Q: What does r2SCAN give for MoAl in Cmmm, No. 65 (cell parameters taken from NbAl)?
A: The mean distance to the nearest neighbour is 2.818 Å and the mean distance from the Mo site to its 12 nearest neighbours is 2.874 Å.

Task: estimate the HSE06 result for BaRuIrGe2 in I-4m2, No. 119 (remark: without LO-TO splitting).
Answer: highest zone-center phonon 276 cm⁻¹

Q: What does HSE06 give for beta-ZrSi (biaxial ε_∥ = +2%, (010) plane)?
A: The calculated band gap is 0.0 eV.
In experiments on unstrained ZrSi (phase not stated), the band gap is 0 eV (metallic, no gap).

Task: estimate the r²SCAN+D3(BJ) result for rock-salt NbC in Fm-3m, No. 225 (biaxial ε_∥ = -1%, (110) plane).
Answer: volume 11 Å³ per atom
When unstrained NbC (Fm-3m) is measured, the volume is 11.16 Å³/atom (diffraction).

Task: estimate the PBEsol+D3(BJ) result for cubic perovskite CsHgF3 (biaxial ε_∥ = -3.6%, (111) plane).
Answer: electron effective mass 0.33 electron masses

Q: What does PBEsol give for Ni2RhAl in P4/mmm, No. 123?
A: The volume is 12 Å³ per atom.

Q: What does MS1 give for B19 WIr in Pmma (+1.5% biaxial strain in the (100) plane, other dimensions held)?
A: The density of states within about 0.2 eV of the Fermi level is 0.608 states/eV per atom, the mean Fermi velocity is 5.713 10⁵ m/s, the energy relative to the unstrained cell is 17.05 meV/atom and the mean in-plane stress, positive in tension is 12.19 GPa.

Task: estimate the rVV10 result for Ti2NbSe6 in R-3, No. 148.
Answer: density of states within about 0.4 eV of the Fermi level 0.528 states/eV per atom, shear modulus (Hill average) 25.34 GPa, Young's modulus (Hill average) 62.93 GPa, elastic constant C11 117.0 GPa, elastic constant C12 28.39 GPa and elastic constant C13 15.21 GPa